First-principles data

Q: What does PET-OMat-S+D3(BJ) (machine-learned potential) give for VSnS₄ (space group P3m1, no. 156) (biaxial ε∥ = +1%, (0001) plane)?
A: The atomic volume is 20 Å³/atom.

As measured, unstrained CuInSe2 (chalcopyrite, I-42d) has a band gap of 1.04 eV (300 K).
Q: What does B3LYP give for CuInSe₂ (copper indium diselenide) (space group P3m1, no. 156) (biaxial ε∥ = +2%, (0001) plane) (remark: doubtful: the k-mesh, or the interpolation on it, may be too coarse)?
A: The calculated band gap is 0.4 eV.

Q: What does GGA-PBE give for Co₅PdNi (space group Cm, no. 8) (biaxial ε∥ = +2%, (001) plane)?
A: The magnetic moment per atom is 1.4 Bohr magnetons per atom.

Q: What does DFT-LDA give for ordered PbS₀.₅Se₀.₅ (space group P4mm, no. 99)?
A: The atomic volume is 26 Å³/atom.

Task: estimate the r2SCAN+rVV10 result for In₃Ga₄AlP₈ (space group Pm, no. 6).
Answer: directional harmonic mean hole mass ⟨1/mh*⟩⁻¹ 0.233 m_e

Task: estimate the DFT-LDA result for MgY2GeS6 (space group P-6m2) (at 2 GPa).
Answer: atomic volume 22 Å³/atom

Q: What does GGA-PBEsol give for CoRu2Ni (space group Cm)?
A: The average Ru-site bond length (12 nearest neighbors) is 2.568 Å.

Q: What does r2SCAN+rVV10 give for rhombohedral chromium(III) chloride (remark: without LO-TO splitting)?
A: The highest-frequency Γ mode without LO–TO splitting is 376 cm-1.

Q: What does GGA-PBEsol give for ordered Zn₀.₂₅Cd₀.₇₅Se (space group P4̄3m, no. 215)?
A: The Hill-averaged Poisson ratio is 0.353, the longitudinal wave velocity of the polycrystalline aggregate is 3.771 km s⁻¹, the transverse sound velocity vt of the polycrystalline aggregate is 1.797 km s⁻¹ and the ΘD (elastic) is 201.5 K.

In the lab, Ge (Fd-3m) shows a volume of 22.63 Å³/atom (diffraction).
Q: What does GGA-PBE give for α-germanium?
A: The atomic volume is 24 Å³/atom.

Q: What does PET-OMat-S (machine-learned potential) give for Pd₆AlBBi (space group P6̄, no. 174) (uniaxial strain ε = -1.2% along [0001])?
A: The atomic volume is 15 Å³/atom.

Q: What does r2SCAN+rVV10 give for HfPb₅C₃Ge₃ (space group P3m1, no. 156) (under 4 GPa pressure)?
A: The electronic density of states near the Fermi level (within about 0.4 eV) is 0.408 states/eV per atom.

As measured, unstrained SiO2 (P3121) has a volume of 12.56 Å³/atom (diffraction).
Q: What does non-SCC DFTB (tight binding) give for alpha-quartz silica (space group P3₂21, no. 154) (uniaxial strain ε = -1.2% along [0001])?
A: The atomic volume is 12 Å³/atom.

Task: estimate the r2SCAN meta-GGA result for W3Mn (space group R-3m) (on the lattice of W3Re).
Answer: magnetic moment per atom 0.6 Bohr magnetons per atom

In experiments on unstrained Cs2SnI6 (Fm-3m), the volume is 43.67 Å³/atom (293 K, diffraction).
Task: estimate the WC result for cesium tin(IV) iodide double perovskite (uniaxial strain ε = -2% along [111]).
Answer: atomic volume 40 Å³/atom

Task: estimate the r2SCAN meta-GGA result for LiFe₅O₄F₈ (space group Cmmm, no. 65).
Answer: magnetic moment per atom 0.3 Bohr magnetons per atom

Q: What does WC give for Mg₂ReB₆ (space group P6/mmm, no. 191) (remark: doubtful: it includes the strain energy of another functional's geometry)?
A: The E_f is -0.1 eV/atom.

In experiments on SiC (R3m), the volume is 10.33 Å³/atom (diffraction).
Q: What does GFN1-xTB (tight binding) give for 4H-silicon carbide (initial space group P63mc)?
A: The atomic volume is 11 Å³/atom.

Task: estimate the HSE06@PBE result for ordered Ge₀.₂₅Si₀.₇₅ (space group R3m, no. 160).
Answer: calculated band gap 1.1 eV

Q: What does TPSS give for LiScCoH₅ (space group P4/nmm, no. 129)?
A: The calculated band gap is 0.2 eV.

Task: estimate the WC result for fluorite-type PtGa₂ (space group Fm3̄m, no. 225) (at the lattice parameters of AuGa₂).
Answer: electronic density of states near the Fermi level (within about 0.2 eV) 0.463 states/eV per atom and Fermi-surface average of vF 8.853 10⁵ m/s

Q: What does GFN1-xTB (tight binding) give for TiMo₂SnS₈ (space group C2/m, no. 12) (+2.25% [100] uniaxial strain, lateral dimensions fixed) (remark: doubtful: it relaxed to a cell whose proportions differ from the given one's by over 8%)?
A: The electronic density of states near the Fermi level (within about 0.4 eV) is 0.696 states/eV per atom, the total energy per atom referenced to zero strain is 2.023 meV/atom and the uniaxial stress (tension positive) is 1.181 GPa.

Q: What does r2SCAN meta-GGA give for LiCdAuSn (space group F-43m) (on the lattice of LiInAuSn)?
A: The electronic density of states near the Fermi level (within about 0.2 eV) is 0.257 states/eV per atom.

Q: What does GGA-PBEsol give for Y₃GaO₆ (space group Cmc2₁, no. 36) (uniaxial strain ε = -0.5% along [001])?
A: The total energy per atom referenced to zero strain is 0.293 meV/atom and the uniaxial stress (tension positive) is -1.294 GPa.